Computed values

Within r2SCAN+rVV10, CaLa2Se4 [No. 122] is found to have a net magnetization of 0.00 μ_B/atom.
Within r2SCAN+rVV10, KInTe2 [I4/mcm] is found to have a Debye sound velocity of 1.83 km s⁻¹, a max. P-wave velocity V_P over all directions of 3.49 km s⁻¹, a slowest speed of sound in any crystal direction of 1.49 km s⁻¹, a polycrystalline acoustic impedance of 14.2 MRayl and a Cahill minimum thermal conductivity κ_min at 300 K of 0.32 W m-1 K-1.
Within HSE06, CaGa2Te4 [No. 97] is found to have a calculated direct gap E_g^dir of 1.12 eV and a bandgap calculated with spin–orbit coupling (SOC) of 0.58 eV.
Tin substituting for calcium (Sn_Ca) in CaGeO3 perovskite [No. 62] was studied in the study of a defect (r2SCAN, against HSE06's band edges, with one trapped carrier's self-interaction removed), where its defect formation energy (DFE) with E_F at the center of the band gap, under defect-favoring growth conditions equals -0.42 eV.
Within HSEsol, chalcopyrite ZnGeSb2 is found to have a calculated VBM–CBM gap of 0.61 eV.
Ta2Nb3C4 [C2/m] was studied in PBEsol, where its modulus of elasticity in shear equals 174 GPa and its modulus of elasticity in tension equals 429 GPa.
Within HSE06, Cu2MgIn2S5 [C2221] is found to have a calculated VBM–CBM gap of 1.58 eV.
GdClF2 [No. 63] was studied in r2SCAN, where its modulus of elasticity in shear equals 38 GPa and its modulus of elasticity in tension equals 98 GPa.
BeCdSi2P4 [No. 82] was studied in r2SCAN+rVV10, where its density ρ equals 3.34 g/cc, its ΔE vs. competing phases equals 46 meV per atom and its cohesive energy per atom equals 3.95 eV/atom.
Within r2SCAN+rVV10, EuGeBr [No. 164] (remark: the magnetic order is undecided) is found to have a net magnetization of 2.33 μ_B/atom.
Within r2SCAN, a helium interstitial (He_i) in YB4 [No. 127] is found to have a He–host binding energy for a single guest atom of -2.43 eV, a lattice volume expansion due to a single helium interstitial of 3.6 Å3 and a Δμ_tot of the cell upon incorporation of a single He atom of 0.00 μB.
HfTiN2 [R-3m] (face: (2 1 10)) was studied in r2SCAN+rVV10, where its A_{2 1 10}/A_total in the Wulff construction equals 6 %.
A (411)-oriented surface of Zr5Ga3 [No. 140] was studied in r2SCAN, where its surface energy σ equals 1.81 J/m2.
A (110)-oriented surface of Zr5Te4 [No. 87] (slab: large) was studied in the study of adsorption in BEEF-vdW (on RPBE's structures), where its BEEF-vdW ensemble spread of the H* binding energy equals 0.14 eV, its BEEF-vdW ensemble spread of the N* binding energy equals 0.48 eV and its BEEF-vdW ensemble standard deviation of E_ads(H) − E_ads(N) equals 0.35 eV.
NbS3-HP [No. 11] was studied in rev-vdW-DF2, where its net magnetization equals 0.00 μ_B/atom.
SnAsTe3 [No. 160] was studied in r2SCAN+D4, where its mean atomic volume equals 30.1 Å³ per atom.
A (10-13)-oriented surface of SrHf2N3 [No. 164] was studied in r2SCAN, where its work function Φ equals 2.59 eV.
Within vdW-DF-cx, the (0001) surface of 1T-TaSe2 [P-3m1] is found to have a work function Φ of 4.87 eV. Measurements on TaSe2 (P63/mmc) find a work function of 5.5 eV (film, 4 layers, in-situ ultraviolet photoemission).
Within HSEsol, MoIn15As16 [Fmm2] is found to have a largest site-resolved magnetic moment of 1.71 μB and a μ_0M_s of 0.04 T.
Within HSE06 with spin-orbit coupling where it matters, at 300 K, wurtzite-stannite Cu2ZnGeS4 [Pmn21] is found to have a HSE06 hole DOS mass of 1.05 mₑ.
Within HSE06, La3BiO7 [No. 63] is found to have a calculated VBM–CBM gap of 2.72 eV.
FePt2 [I41/amd] was studied in r2SCAN, where its largest site-resolved magnetic moment equals 3.41 μB, its μ_0M_s equals 1.08 T, its absolute spin polarisation at the Fermi level equals 32 % and its energetic preference for ferromagnetism over the lowest-lying alternative ordering equals 13 meV per magnetic atom.
Within r2SCAN, CuAlOS [No. 129] is found to have a B_0 of 129 GPa.
Within r2SCAN, a (110)-oriented surface of Mg2Ag3 [No. 139] (remark: on (110), next to Ag and Mg) is found to have a kinetic barrier to dissociative adsorption of H2 gas with the r2SCAN meta-GGA of 0.759 eV and a TS energy for H2 bond scission calculated with the r2SCAN meta-GGA of 0.76 eV.
Within r2SCAN+rVV10, Cs4PbCl6 [No. 167] is found to have a B_0 of 16 GPa. When it is measured, the bulk modulus is 13.2 GPa (trigonal phase I, single crystal, 300 K, high-pressure single-crystal X-ray diffraction).
VMo2O6 [No. 136] was studied in r2SCAN+rVV10, where its net magnetization equals 0.00 μ_B/atom.
CdIn4Sb4S [No. 160] (start: HSE06) was studied in G0W0@HSE06, where its smallest direct quasiparticle gap from G0W0 on top of HSE06 equals 0.31 eV and its minimum direct gap minus fundamental gap (G0W0 on HSE06) equals 0.00 eV.
Pd3Te4 [No. 12] was studied in r2SCAN, where its heat of formation equals -0.34 eV/atom.
Li24FeNb7O28 [No. 1] was studied in r2SCAN (remark: the magnetic order is undecided), where its largest site-resolved magnetic moment equals 3.38 μB, its μ_0M_s equals 0.00 T and its energetic preference for ferromagnetism over the lowest-lying alternative ordering equals -1 meV per magnetic atom.
PtGeTe [P213] was studied in HSE06 with spin-orbit coupling where it matters, averaged at 300 K, over all directions, where its average effective mass of holes with the HSE06 hybrid functional equals 0.22 mₑ.
TiWSi [No. 62] was studied in r2SCAN, where its B_0 equals 208 GPa.
ScCrB4 [No. 55] was studied in r2SCAN, where its modulus of elasticity in shear equals 215 GPa and its modulus of elasticity in tension equals 485 GPa.